Within r2SCAN+rVV10, Tl3AsS4 (I-43m) is found to have a density of 6.20 g/cm^3, a formation energy with respect to competing phases of 45 meV per atom and a cohesive energy of the solid of 3.13 eV/atom. In the lab, Tl3AsS4 (Pnma) shows a density of 6.2 g/cm³.

Within r2SCAN+U, BeMnSiO4 (I2_12_12_1, orthorhombic) is found to have a calculated smallest valence-to-conduction band separation at the same k-point of 3.73 eV.

LuCoO3 (Cmcm) was studied in r2SCAN+U, where its total magnetic moment per atom equals 0.00 μB per atom.

U3BiN (Pm-3m, cubic) was studied in r2SCAN+rVV10, where its total magnetic moment per atom equals 2.06 μB per atom.

Within r2SCAN, Ba2CoAs2 (C2/m, monoclinic) is found to have a mean atomic volume of 29.9 Å^3/atom.

NaTaTeO6 (P2_1, monoclinic) was studied in r2SCAN, where its total magnetic moment per atom equals 0.00 μB per atom.

Within r2SCAN, MnScN2 (I4_1/amd, tetragonal) is found to have a formation enthalpy of -1.29 eV/atom.

MnHf2O5 (Cmcm) was studied in PBE, where its density equals 7.30 g/cm^3, its formation energy with respect to competing phases equals 53 meV per atom and its cohesive energy of the solid equals 6.94 eV/atom.

Within r2SCAN, Rb2Au3 (R-3m, rhombohedral) is found to have a mean atomic volume of 35.7 Å^3/atom. In the lab, Rb2Au3 (Immm) shows a volume of 28.51 Å³/atom (diffraction).

BaSr2MgSi2O8 (P-3m1) was studied in r2SCAN, where its mean atomic volume equals 13.1 Å^3/atom.

Within HSE06+D3, PdTa2S6 (C2/m, monoclinic) is found to have a calculated smallest valence-to-conduction band separation at the same k-point of 0.60 eV, a density of 6.71 g/cm^3 and a formation energy with respect to competing phases of -25 meV per atom.

KCuZnS2 (I-4m2, tetragonal) was studied in r2SCAN, where its mean atomic volume equals 20.0 Å^3/atom.

WB2PSe3 (P-3m1) was studied in r2SCAN+rVV10, where its density equals 6.70 g/cm^3 and its cohesive energy of the solid equals 5.10 eV/atom.

AlRh(BO3)2 (R-3) was studied in DD-r2SCANH with spin-orbit coupling, where its DD-r²SCANH direct–fundamental gap difference E_g,dir − E_g equals 0.15 eV.

Mn3BiN (P-4m2, tetragonal) was studied in r2SCAN, where its calculated E_g equals 0.00 eV.

iron(III) niobate (FeNbO4) (C2/m, monoclinic) was studied in r2SCAN+U, where its formation enthalpy equals -2.47 eV/atom.

Within PBE, MgMnO2 (R-3m, rhombohedral) is found to have a density of 4.48 g/cm^3, a formation energy with respect to competing phases of 99 meV per atom and a cohesive energy of the solid of 4.86 eV/atom.

Within r2SCAN+rVV10, Zr3N3I2 (Immm, orthorhombic) is found to have a density of 5.70 g/cm^3, a formation energy with respect to competing phases of 222 meV per atom, a cohesive energy of the solid of 5.94 eV/atom and an electronic DOS g(E_F) of 0.11 per eV per atom.

CsSbS2 (C2/c, monoclinic) was studied in DD-r2SCANH with spin-orbit coupling, where its calculated E_g equals 3.26 eV.

Within r2SCAN, LaMnPdSi2 (I-4m2, tetragonal) is found to have a total magnetic moment per atom of 0.81 μB per atom.

Within PBE, NaNbS2 (P63/mmc) is found to have a density of 4.13 g/cm^3 and a cohesive energy of the solid of 4.79 eV/atom.

AgBi2O2I3 (P4/nmm, tetragonal) (gap: HSE06, wavelength: 589, thickness: 500) was studied in r2SCAN+rVV10 with independent particles and HSE06's gap, where absorption reaches 1 per μm (remark: 1.26 eV above the gap), where its photon energy at which the absorption coefficient reaches 1 μm⁻¹ equals 2.64 eV.

Ba2TaBN4 (I-4) was studied in r2SCAN, where its formation enthalpy equals -1.04 eV/atom.

Within r2SCAN+U, CuCoF6 (C2/m) is found to have a density of 4.05 g/cm^3.